{"formula": "SbGaP2", "sg": "P-4m2", "xc": "r²SCAN", "volume [Å³/atom]": 24.8}
{"formula": "Co2GeSi", "sg": "Pmn2_1", "xc": "GGA-PBEsol", "volume [Å³/atom]": 12.0}
{"formula": "SmGdLu2S6", "sg": "P21/m", "xc": "PBE+U", "volume [Å³/atom]": 23.0}
{"formula": "SnTaSe4", "sg": "P2/m", "case": "[001] axis strained uniaxially by +4.5%", "xc": "LDA", "volume [Å³/atom]": 24.3}
{"formula": "MgIrAs2", "sg": "R3m", "case": "at 3 GPa", "xc": "PET-MAD-S 1.6 (machine-learned potential)", "volume [Å³/atom]": 22.5}
{"formula": "Al3Ga2In2P7", "sg": "I-4m2", "case": "[001] axis strained uniaxially by -3%", "xc": "SevenNet-l3i5 (machine-learned potential)", "volume [Å³/atom]": 22.1}
{"formula": "AlB3Sb4", "sg": "Pmm2", "xc": "PBE+D3(BJ)", "remark": "doubtful: it relaxed to a cell whose proportions differ from the given one's by over 8%", "volume [Å³/atom]": 23.2}
{"formula": "cubic lanthanum aluminate", "case": "+1.5% biaxial strain parallel to (001)", "xc": "MACE-MPA-0+D3(BJ) (machine-learned potential)", "volume [Å³/atom]": 11.1, "measured": "unstrained LaAlO3 (Pm-3m): volume = 11.11 Å³/atom (diffraction)"}
{"formula": "NiAg2GeO4", "sg": "Pmm2", "case": "-2% biaxial strain parallel to (001)", "xc": "GGA-PBEsol", "volume [Å³/atom]": 11.5}
{"formula": "C14 Fe2Nb", "case": "+2% biaxial strain parallel to (0001)", "xc": "MEAM (force field)", "volume [Å³/atom]": 13.9}
{"formula": "Hf3ZrO8", "sg": "Amm2", "xc": "PET-OMAD-S (machine-learned potential)", "volume [Å³/atom]": 10.9}
{"formula": "Zr4CAs4", "sg": "I4/mmm", "xc": "PET-OMat-S (machine-learned potential)", "volume [Å³/atom]": 26.5}